| formula | symmetry | expt. | theory | average volume per atom [Å³ per atom] |
|---|---|---|---|---|
| zinc-blende aluminum nitride | - | AlN (P63mc): volume 10.43 Å³/atom (diffraction) | DFT-r2SCAN | 10.4 |
| Gd5S7 | C2/m | - | r2SCAN+rVV10 | 23.3 |
| Sr3Ga | P63/m | - | DFT-r2SCAN | 40.2 |
| MgCd₄Te₅ | I4̄m2 | - | HSEsol | 33.8 |